First-principles data

r²SCAN run on BaHgPb (P3m1) finished: density = 8.47 g/cm³, energy above competing phases = 19 meV/atom, cohesive energy = 2.40 eV/atom, states at Fermi level = 0.22 per eV per atom
r2SCAN+D4 run on Bi2Ge3Te6 (R3m) finished: formation energy = -0.1 eV/atom; vs experiment: Bi2Ge3Te6 (R-3m): formation enthalpy = -266.9 kJ/mol (powder, 298 K, EMF of concentration cells)
GGA-PBE run on ScMoF6 (P4/mmm) finished: calculated band gap = 1.8 eV
r²SCAN run on KFe2GeAs (I4mm) finished: net magnetic moment = 0.0 μB/atom
r²SCAN run on YNi4B (P6/mmm) finished: volume = 12 Å³/atom
r2SCAN+U run on Ca2MnAlO5 (Pnma) finished: formation energy = -3.0 eV/atom
r²SCAN run on Zr2CuAl3 (R-3m) finished: density = 5.35 g/cm³, energy above competing phases = -37 meV/atom, cohesive energy = 4.91 eV/atom, states at Fermi level = 0.52 per eV per atom
r2SCAN+U run on CuFe7O12 (C2) finished: calculated band gap = 0.8 eV